crystal  space group  system  functional  remark  result  measured
Mo(100)|CaO|MnO at +1.5% strain  -  -  Ours   (PBE)  -  Φ 3.29 eV; energy of ordering 52.7 meV; thin-film stress -2.31 N/m; ideal work of separation 1.68 J m-2  -
Fe Σ5(210) with P and Zr  -  -  spin-polarised PBE  -  γ_GB -0.262 J m-2; grain boundary segregation energy -1.08 eV per solute; segregation energy of the most weakly bound solute -0.885 eV; excess volume per GB area ΔV/A 1.59 Å  -
Ni2FeSe4  C2/m  -  r2SCAN  -  atomic volume 17.9 Å3/atom  -
Si: silicon with 2 B added and 3 Si removed, in charge state −2, structure e47b83  -  -  Ours   (PBEsol)  -  energy relative to the starting structure -0.44 eV  -
GaAs, doped with 10^19.7 cm⁻³ Be, grown at 800 °C with anion share 0.5  -  -  HSE (33% exact exchange) defect energies in mass action  -  log10 of the p-type carrier density in 1/cm³ 19.70; supersaturation expressed as a chemical potential difference -0.119 eV  -
ErAlB4  Pbam  -  BEEF-vdW  4f moments left out  total magnetic moment per atom 0.00 μB per atom  -
lithium platinate (Li2PtO3)  C2/m  -  r2SCAN  -  total magnetic moment per atom 0.00 μB per atom  -
OV⁰ in 3C-SiC at (+0.8, +0.8, 0)% strain  -  -  r2SCAN with broken-symmetry determinants  -  energy of the singlet state above the triplet 0.18 eV  -
alpha-zirconium phosphite  P-3  -  r2SCAN  -  atomic volume 13.1 Å3/atom  Zr(HPO3)2 (P-3m1): volume = 12.89 Å³/atom (diffraction)
Ba2BiAlO6  Fm-3m  -  r2SCAN  -  total magnetic moment per atom 0.00 μB per atom  -
Tm2Mo2C3  C2/m  -  r2SCAN  4f moments left out  total magnetic moment per atom 0.00 μB per atom  -
BaIrSi  P4/nmm  (001) surface  PBE  -  work function 2.24 eV  -